{"compound": "tetragonal Mg4CdS5", "space_group": "I-4m2, no. 119", "method": "PET-OMAD-S (machine-learned potential)", "B0 [GPa]": 57}
{"compound": "monoclinic Mn2Fe", "space_group": "C2/c, no. 15", "method": "PET-OMat-S (machine-learned potential)", "B0 [GPa]": 138}
{"compound": "CdHg2Zn3Te6", "space_group": "P3m1", "method": "PBEsol", "B0 [GPa]": 45}
{"compound": "Zn5S4Te", "space_group": "R3m", "method": "Stillinger-Weber (force field)", "B0 [GPa]": 106}
{"compound": "triclinic MgHgGe2As3P", "space_group": "P1, no. 1", "method": "PET-OMAD-S+D3(BJ) (machine-learned potential)", "B0 [GPa]": 64}
{"compound": "orthorhombic Hg4Se3Te", "space_group": "Amm2, no. 38", "method": "Stillinger-Weber (force field)", "B0 [GPa]": 49}
{"compound": "monoclinic In2SnGeTe4", "space_group": "P2/m, no. 10", "method": "r²SCAN", "B0 [GPa]": 46}
{"compound": "tetragonal MgP2", "space_group": "I4_122, no. 98", "method": "PBEsol", "B0 [GPa]": 48}
{"compound": "NbTi3C2", "space_group": "Pm", "method": "PBEsol", "B0 [GPa]": 166}
{"compound": "orthorhombic K2CuAuO4", "space_group": "Amm2, no. 38", "method": "MACE-MPA-0+D3(BJ) (machine-learned potential)", "B0 [GPa]": 35}
{"compound": "orthorhombic AuAlSe2", "space_group": "Pccm, no. 49", "method": "PET-OMat-S+D3(BJ) (machine-learned potential)", "B0 [GPa]": 26}
{"compound": "In2Ga2AsBi3", "space_group": "Pmm2", "method": "PET-OMat-S (machine-learned potential)", "B0 [GPa]": 35}
{"compound": "orthorhombic MgSnPAs", "space_group": "I2_12_12_1, no. 24", "method": "PET-MAD-S 1.6 (machine-learned potential)", "B0 [GPa]": 55}
{"compound": "orthorhombic Cs2PdBr3Cl", "space_group": "Amm2, no. 38", "method": "PBEsol", "B0 [GPa]": 10}
{"compound": "alpha-CdSO4", "space_group": "Pmn2_1, no. 31", "system": "4 GPa", "method": "r²SCAN", "B0 [GPa]": 100}
{"compound": "SrPtAl", "space_group": "P-62m", "method": "HSE06", "B0 [GPa]": 74}
{"compound": "LaNi2Si", "space_group": "Pmmn", "method": "PBEsol", "B0 [GPa]": 103}
{"compound": "tetragonal YIr2Sn", "space_group": "I4/mmm, no. 139", "method": "HSE06", "B0 [GPa]": 178}
{"compound": "SnIn4Te7", "space_group": "P-3m1", "method": "rVV10", "B0 [GPa]": 35}
{"compound": "monoclinic YScO4", "space_group": "Cm, no. 8", "method": "MACE-MPA-0 (machine-learned potential)", "B0 [GPa]": 164}
{"compound": "CdBeZn2S4", "space_group": "P3m1", "method": "PBEsol", "B0 [GPa]": 75}
{"compound": "lithium niobate-type MgTiO3", "method": "r²SCAN", "B0 [GPa]": 180, "expt.": "MgTiO3 (R-3): bulk modulus 161 GPa (single crystal, high-pressure single-crystal X-ray diffraction)"}
{"compound": "BeZnS2", "space_group": "P-4m2", "method": "PET-OMat-S (machine-learned potential)", "B0 [GPa]": 80}
{"compound": "K3As", "space_group": "P63/mmc", "method": "PET-OMAD-S (machine-learned potential)", "B0 [GPa]": 13}
{"compound": "tetragonal B4P2AsSb", "space_group": "P-4m2, no. 115", "method": "HISS", "B0 [GPa]": 155}
{"compound": "tetragonal MnNiCu2", "space_group": "I4/mmm, no. 139", "method": "SevenNet-0 (machine-learned potential)", "B0 [GPa]": 129}
{"compound": "monoclinic Cu4Ta3NbO12", "space_group": "C2, no. 5", "method": "MACE-MPA-0 (machine-learned potential)", "B0 [GPa]": 57}
{"compound": "Al2VAsO8", "space_group": "F-43m", "method": "MACE-MPA-0 (machine-learned potential)", "B0 [GPa]": 182}
{"compound": "tetragonal Be2CuAlTe4", "space_group": "I-42m, no. 121", "method": "PET-OMat-S (machine-learned potential)", "B0 [GPa]": 54}
{"compound": "Mg3Te2S", "space_group": "Cm", "method": "r2SCAN+D3(BJ)", "B0 [GPa]": 22}
{"compound": "HfTiN2S", "space_group": "I4mm", "method": "LDA", "B0 [GPa]": 144}
{"compound": "SrLaPd6Au4", "space_group": "Immm", "method": "PBEsol", "B0 [GPa]": 133}